| Formula | Symmetry | Case | Functional | Remark | Result | experiment |
|---|---|---|---|---|---|---|
| Ag1 Al2 As5 Si2 | C2, No. 5 | - | r2SCAN | - | density 4.39 g/cm³; energy above competing phases 48 meV/atom; cohesive energy 3.64 eV/atom | - |
| Nb1 Rb1 S2 | P63/mmc, No. 194 | wavelength: 850, thickness: 1500, diameter: 20, bias: 2, gap: HSE06, bands: hse06 | a photodiode's simulation (drift-diffusion, with HSE06's gap and carriers and r²SCAN+rVV10's spectrum) | - | photodiode bandwidth 5.59 GHz; quantum efficiency at 850 nm 100 %; bandwidth-efficiency product 5.59 GHz; saturation current density 320.5 A/cm² | - |
| Bi3 La1 Nb2 O11 Pb1 Te1 | C2/m, No. 12 | - | r2SCAN | - | bulk modulus 87 GPa | - |
| B3 Ba2 C1 Ir1 Os3 | Pmm2, No. 25 | - | r2SCAN | - | magnetic moment 0.0 μB/atom | - |
| ZnAlBiTe | R3m | - | HSE06 | - | computed band gap 1.0 eV | - |
| Cu7 Na9 O8 | Amm2, No. 38 | - | r²SCAN+U | - | volume 15 Å³/atom | - |
| CaAl2Si2O8 | P-3c1 | (0001) surface | r2SCAN | may be polar | surface energy 2.5 J/m2 | - |
| I2 La1 Se4 Sr2 Y2 | P3m1, No. 156 | - | r²SCAN+rVV10 | - | bulk modulus 36 GPa | - |
| Ba1 F6 Te1 | R-3, No. 148 | - | HSE06 | - | computed band gap 5.0 eV | - |
| As1 Ga2 Ge1 | P-4m2, No. 115 | - | r2SCAN | - | density 5.19 g/cm³; energy above competing phases 90 meV/atom; cohesive energy 3.24 eV/atom; states at Fermi level 0.26 per eV per atom | - |
| BP | R3m | - | HSE06 | - | volume 12 Å³/atom | BP (F-43m): volume = 11.68 Å³/atom (diffraction) |
| NdLuTi2O7 | Ima2 | - | r²SCAN+U | 4f levels left out | computed least direct gap 3.48 eV | - |
| B2 Cu2 S1 Se3 | C2, No. 5 | - | Boltzmann equation in r²SCAN | - | share of the lattice thermal conductivity that is tunnelling between modes in r2SCAN at 300 K 2.00 %; ratio of the best direction's lattice thermal conductivity to the worst's at 300 K by the Boltzmann equation in r2SCAN 1.11; lattice thermal conductivity in its worst direction at 300 K by the Boltzmann equation in r2SCAN 6.77 W/(m K); mean width of the phonons, as a share of their frequency, in r2SCAN at 300 K 1.7 %; mean lattice thermal conductivity at 300 K by the Boltzmann equation in r2SCAN 7.04 W/(m K) | - |
| Ca4 Pd1 | I4/mmm, No. 139 | - | r2SCAN | - | ratio of the second-greatest to the greatest of the three principal plasma energies 1; share of sunlight that a flat surface absorbs 31 %; transmittance of daylight through a film 10 nm thick 59 %; plasmonic quality −ε1/ε2 at 633 nm 1.61; reflectance at 633 nm 74 %; contrast of the reflectance between polarisations at 633 nm 2 points | - |
| Be4 P2 S1 | I-4m2, No. 119 | - | TASK | - | computed excess of the least direct gap over the band gap in TASK 0.51 eV | - |
| CuAu-type InGaP2 | - | - | r2SCAN | - | formation energy -0.4 eV/atom | - |
| Al1 N4 Ti3 | Pm-3m, No. 221 | - | linear response in r²SCAN | - | electron-phonon coupling λ 0.73 | - |
| Bi4 Po2 S1 | R-3m, No. 166 | - | optB86b-vdW | - | magnetic moment 0.0 μB/atom | - |
| As1 Sb1 Ta2 | P-6m2, No. 187 | - | HSE06, intrinsic part, bands filled at 300 K | - | spin Hall conductivity in HSE06 -349 ħ/e S/cm; spin Hall conductivity in HSE06 with the spin along its own flow 35 ħ/e S/cm | - |
| Ca1 Ga1 N3 Ti1 | Cc, No. 9 | (0 1 0) slab | r2SCAN | - | surface energy 1.5 J/m2 | - |
| Al7 In1 N8 | Cm, No. 8 | - | HSE06 | - | computed band gap 4.6 eV | - |
| Be3 Mg1 Te4 | I-42m, No. 121 | - | r2SCAN | - | density 4.63 g/cm³; energy above competing phases 49 meV/atom; cohesive energy 3.34 eV/atom | - |
| Bi2 Pb2 S1 Se2 Te2 | P-3m1, No. 164 | - | HSE06 with spin-orbit coupling | - | band gap by HSE06 with spin-orbit coupling 0.40 eV; inversion energy by HSE06 (negative if inverted) -0.40 eV; topological band gap by HSE06 0.40 eV | - |
| Ag9 Ir13 S24 | P-31m, No. 162 | - | HSE06 | - | magnetic moment 0.0 μB/atom | - |